Calculated properties

Calculations on Sr3Ni2O4(PO4)2 (space group C2/m) with r2SCAN+U yield a formation energy of -2.42 eV/atom. Calculations on Li2Fe5S8 (space group C2/m) with r2SCAN yield a formation energy of -0.65 eV/atom. Calculations on Bi$_5$TiDy$_3$ (space group No. 193) with r2SCAN+rVV10 yield a shear modulus of 32 GPa and a Young's modulus of 83 GPa. With r2SCAN, we obtain for DyHO (space group Pnma) (remark: 4f moments left out) a magnetic moment of 0.00 μB/atom. Calculations on Y2Cu2Tl (space group Cmmm) with r2SCAN yield a volume of 21.5 Å³/atom. Calculations on RhThGe$_3$ (space group No. 107) with r2SCAN yield a formation energy of -0.69 eV/atom. Calculations on BeFeK$_2$H$_6$ (space group No. 164) (spin-paired calculation) with r2SCAN yield a density of 2.21 g/cm³ and a cohesive energy of 2.74 eV/atom. Calculations on RhNaGeO$_4$ (space group No. 26) with r2SCAN yield a formation energy of -1.56 eV/atom. Calculations on FeKO$_3$ (space group No. 148) with r2SCAN yield a formation energy of -1.46 eV/atom. Calculations on MoVKO$_6$ (space group No. 8) with G0W0 with the Bethe-Salpeter equation (from r2SCAN) yield a theoretical optical gap by G0W0 and the Bethe-Salpeter equation of 3.20 eV, an energy of the lowest direct exciton by G0W0 and the Bethe-Salpeter equation of 3.25 eV and a theoretical binding energy of the exciton that the optical gap counts of 1.71 eV. Calculations on AlCeSi (space group No. 109) with r2SCAN yield a largest atomic moment of 0.96 μB, a magnetisation of 0.00 T and a size of the spin polarisation at Fermi level of 0.0 %. When it is measured, the ordered moment is 1.2 μB (single crystal, for Ce, 1.4 K, single-crystal neutron diffraction). Calculations on SnNi$_2$Hf$_2$ (space group No. 136) with PBE yield a volume of 17.0 Å³/atom. With r2SCAN, we obtain for CsMnC$_3$N$_3$ (space group No. 225) a largest atomic moment of 3.11 μB and a magnetisation of 0.00 T. Calculations on FeO$_2$H (space group No. 166) with r2SCAN yield a formation energy of -1.35 eV/atom. In experiments on FeO2H (goethite (α), Pnma), the formation enthalpy is -559.3 kJ/mol (298 K). With r2SCAN+rVV10, we obtain for Al(OH)F2 (space group I41/amd) a density of 2.33 g/cm³, an energy above competing phases of 26 meV/atom and a cohesive energy of 5.10 eV/atom. With PBEsol, we obtain for MgTi2Rh5Pd4 (space group Pmm2) (compare: mixture) a band gap in PBEsol of 0.00 eV. Calculations on PdCoGe$_2$ (space group No. 26) with r2SCAN yield a largest atomic moment of 0.66 μB, a magnetisation of 0.00 T, a size of the spin polarisation at Fermi level of 0.0 % and a lead of parallel spins over the best other order of -9 meV per magnetic atom. Calculations on RuCrSr$_2$O$_6$ (space group No. 225) with PBE yield a largest atomic moment of 1.84 μB, a magnetisation of 0.00 T and a size of the spin polarisation at Fermi level of 100 %. Calculations on Ca2WPN5 (space group Pmc21) with G0W0 with the Wannier-Mott model (from r2SCAN) yield an energy of the lowest direct exciton by G0W0 and the Bethe-Salpeter equation of 1.67 eV. With PET-MAD corrected by r2SCAN, we obtain for BaTa2O6 (space group P-31m) (temperature: 1200) a mean linear thermal expansion from 300 K to 1200 K in dynamics under a potential corrected by DFT of 8.6 10⁻⁶/K, a largest less least expansion among the cell's axes, from 300 K to 1200 K, in dynamics under a potential corrected by DFT of 6.7 10⁻⁶/K and a size of the mean linear thermal expansion from 300 to 1200 K of 8.6 10⁻⁶/K. Calculations on Lu2HfO5 (space group C2/c) with r2SCAN yield a volume of 13.6 Å³/atom. With r2SCAN, we obtain for RuOsB2 (space group Imm2) a bulk modulus of 348 GPa. With PBE, we obtain for Be4AlBN2 (space group R-3m) a shear modulus of 141 GPa and a Young's modulus of 334 GPa. With r2SCAN, we obtain for MoCdNaF$_6$ (space group No. 149) a formation energy of -2.63 eV/atom.